First-principles data

Q: What does r²SCAN+D3(BJ)+SOC give for orthorhombic NbPt2 (Immm)?
A: The calculated band gap is 0.0 eV.

Task: estimate the PET-OMAD-S+D3(BJ) (machine-learned potential) result for ε-InSe (+1.12% shear deformation between [1-100] and [0001]) (remark: without LO-TO splitting).
Answer: top optical phonon 229 cm-1
Experiment gives unstrained InSe (P-6m2) a highest zone-centre phonon of 226 cm⁻¹ (Raman scattering).

Q: What does rigid-ion Morse (force field) give for orthorhombic ZrO2 (Pca2_1) (+1.2% shear deformation between [001] and [010])?
A: The energy relative to the unstrained cell is 0.725 meV/atom and the shear stress is 1.707 GPa.

Task: estimate the PET-OMAD-S (machine-learned potential) result for orthorhombic WPd2 (Immm).
Answer: volume 15 Å³/atom